Computed values

PBE gives cubic STO in Pm-3m ([001] axis strained uniaxially by +2%) a volume of 12.4 Å3/atom. In experiments on unstrained SrTiO3 (Pm-3m), the volume is 11.85 Å³/atom (diffraction).

r²SCAN predicts that Ti3Hf2C2N3 in R3m ((0001) in-plane biaxial strain of -1.2%) has a volume of 10.5 Å3/atom.